Calculated properties

At the PBEsol level, monoclinic Fe2CoNiB4 (space group Pm) (sheared by +3.6% between the [001] and [010] axes) shows a near-Fermi-level density of states (DOS, window half-width ≈ 0.4 eV) of 0.568 states/eV per atom, a degree of spin polarisation around E_F of -34.03 %, a maximum local spin moment of 0.780 Bohr magnetons, an E(ε) − E(0) of 6.460 meV/atom and a shear stress component of 7.507 GPa. At the MACE-MPA-0 (machine-learned potential) level, monoclinic PtNi3GeSi3 (space group Pm) (biaxial ε_∥ = +2%, (001) plane) shows a volume of 13.5 A^3/atom. According to r2SCAN, cubic Ce3Ga (space group Pm-3m) (remark: doubtful: it includes the strain energy of another functional's geometry) has a ΔH_f of -0.29 eV per atom. At the MACE-MPA-0 (machine-learned potential) level, orthorhombic lithium orthosilicate (space group Cmcm) (remark: without LO-TO splitting) shows a highest-frequency Γ mode without LO–TO splitting of 871 cm-1. According to LDA, hexagonal Mo2TiN3 (space group P-6m2) has a near-Fermi-level density of states (DOS, window half-width ≈ 0.2 eV) of 0.369 states/eV per atom. At the PBEsol level, Al4PAsSb2 (space group Cm) (+2% biaxial strain in the (100) plane, other dimensions held) shows an average nearest-neighbour interatomic distance of 2.500 Å, a smallest first-neighbour distance of arsenic of 2.478 Å and a distance from arsenic to the furthest atom in its first coordination sphere of 2.593 Å. According to PBEsol, monoclinic Hg2ZnTe3 (space group C2) (+0.5% uniaxial strain parallel to [001]) has a volume of 28.5 A^3/atom. According to B3LYP, GeBi2Te4 (space group R-3m) has a calculated band gap E_g of 1.35 eV. As measured, GeBi2Te4 (R-3m) has a band gap of 0.18 eV. At the r²SCAN0 level, rutile FeF2 (space group P42/mnm) (-0.5% uniaxial strain along [001]) shows a magnetic moment per atom of 0.00 Bohr magnetons per atom. Measurements on FeF2 (amorphous) find a saturation moment per atom of 1.3 μB (film, approximate; saturated at high field, below 21 K, magnetization). At the vdW-DF-cx level, monoclinic aluminum telluride (space group Cc) (remark: doubtful) shows a conduction-band effective mass of 0.39 m0. At the PBEsol+D3(BJ) level, cubic LaHg3 (space group Pm-3m) shows a near-Fermi-level density of states (DOS, window half-width ≈ 0.2 eV) of 1.074 states/eV per atom and an average Fermi velocity of 3.898 10⁵ m/s. According to revPBE, orthorhombic lead hafnate (space group Amm2) has a calculated lowest direct band-gap energy E_dir of 2.975 eV. In the lab, PbHfO3 (perovskite, Pbam) shows a band gap of 3.4 eV (optical measurement). According to PET-OMAD-S (machine-learned potential), tetragonal SrSnTi2Se6 (space group P4/mmm) (under 6 GPa) has a volume of 22.3 A^3/atom. According to PBE, rhombohedral Cs4PtPd (space group R-3m) has a conduction-band effective mass of 0.53 m0. According to PBEsol, rhombohedral Al2CS (space group R3m) (-3.6% (0001) biaxial strain, out-of-plane dimension fixed) has a conduction-band effective mass of 0.30 m0. According to r2SCAN, rhombohedral gallium bismuthide (space group R-3m) has a volume of 26.4 A^3/atom. According to PBE+D3(BJ), W2Mo2Se7Te (space group P3m1) has a unit-cell parameter a of 3.305 Å, a lattice parameter c of 25.77 Å, a D_calc of 8.445 g/cm3, an average nearest-neighbour interatomic distance of 2.549 Å, a smallest first-neighbour distance of molybdenum of 2.523 Å and a distance from molybdenum to the furthest atom in its first coordination sphere of 2.699 Å. According to PBEsol, orthorhombic NaCoF4 (space group Cmmm) (biaxial ε_∥ = -1.5%, (001) plane) has a volume of 12.5 A^3/atom. According to PET-OMAD-S (machine-learned potential), luzonite-type Al0.25Ga0.75As has a ΔH_f of -0.34 eV per atom. At the PBEsol level, AgSe (space group F-43m) shows a near-Fermi-level density of states (DOS, window half-width ≈ 0.2 eV) of 0.852 states/eV per atom and an average Fermi velocity of 5.253 10⁵ m/s. According to PBEsol, wurtzite indium nitride (+1.5% (0001) biaxial strain, out-of-plane dimension fixed) (remark: without LO-TO splitting) has a highest-frequency Γ mode without LO–TO splitting of 539 cm-1. Experimentally, InN (F-43m) has a highest zone-centre phonon of 457 cm⁻¹ (film, Raman scattering). According to LDA, monoclinic Cu2In2SSe3 (space group C2) has a unit-cell parameter a of 12.67 Å, a lattice parameter b of 5.635 Å, a lattice parameter c of 5.646 Å, a D_calc of 5.753 g/cm3, an average nearest-neighbour interatomic distance of 2.351 Å and an angle β between the conventional lattice vectors a and c of 116.4 degrees. According to MACE-MPA-0 (machine-learned potential), tetragonal chromium nitride (space group I4/mmm) (biaxial ε_∥ = -2.4%, (001) plane) has an E(ε) − E(0) of 13.77 meV/atom and an avg. in-plane stress (+ = tension) of -12.26 GPa. According to PBEsol, tetragonal CoNi2Ge6 (space group I4/mmm) (biaxial ε_∥ = -1%, (001) plane) has a near-Fermi-level density of states (DOS, window half-width ≈ 0.2 eV) of 0.382 states/eV per atom, an E(ε) − E(0) of 1.531 meV/atom and an avg. in-plane stress (+ = tension) of -1.603 GPa. According to PBEsol, pyrite iridium oxide has a D_calc of 12.95 g/cm3, an average nearest-neighbour interatomic distance of 1.990 Å, a unit-cell parameter a of 4.863 Å and an average of the 6 shortest interatomic distances from the Ir site of 1.990 Å. Measurements on IrO2 (tetragonal, P42/mnm) find a density of 11.66 g/cm³. At the LDA level, willemite-II silicon nitride (under 6 GPa) shows an ε_∞ (isotropic average) of 4.656. In the lab, Si3N4 (P63/m) at ambient pressure shows an electronic permittivity of 4. At the PBEsol level, tetragonal Y2AsPO8 (space group I-42d) shows a conduction-band effective mass of 0.86 m0. According to PET-OMat-S (machine-learned potential), half-Heusler TiNiSi has a ΔH_f of -0.75 eV per atom. At the PBEsol level, tetragonal Cs4PtNiH4 (space group P4/mmm) shows a conduction-band effective mass of 0.41 m0. At the PET-OMat-S (machine-learned potential) level, monoclinic ordered Sb2S1.5Te1.5 (space group C2/m) (remark: doubtful: it includes the strain energy of another functional's geometry) shows a ΔH_f of -0.13 eV per atom. According to MACE-MPA-0 (machine-learned potential), rhombohedral Li2IrFeO4 (space group R-3m) (under 3 GPa) has a volume of 9.7 A^3/atom. According to PBEsol, monoclinic LiMnS2 (space group C2/m) (remark: not the ground state) has a near-Fermi-level density of states (DOS, window half-width ≈ 0.4 eV) of 0.576 states/eV per atom and a maximum local spin moment of 2.653 Bohr magnetons.